Computed values

Task: estimate the MACE-MPA-0 (machine-learned potential) result for K2TaBiO6 in P4/mmm (remark: without LO-TO splitting).
Answer: highest-frequency Γ mode without LO–TO splitting 690 cm⁻¹

Q: What does PET-OMat-S (machine-learned potential) give for beta-silicon carbide ((111) plane strained biaxially by +0.5%) (remark: without LO-TO splitting)?
A: The highest-frequency Γ mode without LO–TO splitting is 776 cm⁻¹.
Experimentally, unstrained SiC (3C (zinc blende), F-43m) has a highest zone-centre phonon of 797.5 cm⁻¹ (292 K, FTIR reflectance).

Task: estimate the PBE+D3(BJ) result for WSSe in P-3m1, No. 164 (uniaxially strained by +1.2% along [1-100]) (remark: without LO-TO splitting).
Answer: highest-frequency Γ mode without LO–TO splitting 420 cm⁻¹
When WSSe (P3m1) is measured, the highest zone-centre phonon is 422 cm⁻¹ (film, 1 layer, 10 K, Raman).

Task: estimate the SCAN result for CsCl-type MgAu (remark: without LO-TO splitting).
Answer: highest-frequency Γ mode without LO–TO splitting 214 cm⁻¹

Q: What does PBE give for SnSiGe2O8 in P2/m (+1.12% shear strain between [001] and [010]) (remark: without LO-TO splitting)?
A: The highest-frequency Γ mode without LO–TO splitting is 814 cm⁻¹.

Task: estimate the PBE result for MoW3O12 in P4, No. 75 ((001) plane strained biaxially by -0.75%) (remark: without LO-TO splitting).
Answer: highest-frequency Γ mode without LO–TO splitting 1032 cm⁻¹

Task: estimate the MACE-MPA-0 (machine-learned potential) result for SnMn2V in Ama2, No. 40 (remark: without LO-TO splitting).
Answer: highest-frequency Γ mode without LO–TO splitting 215 cm⁻¹

Q: What does PET-OMAD-S (machine-learned potential) give for hcp Ag in P63/mmc (-0.5% uniaxial strain along [0001]) (remark: without LO-TO splitting)?
A: The highest-frequency Γ mode without LO–TO splitting is 171 cm⁻¹.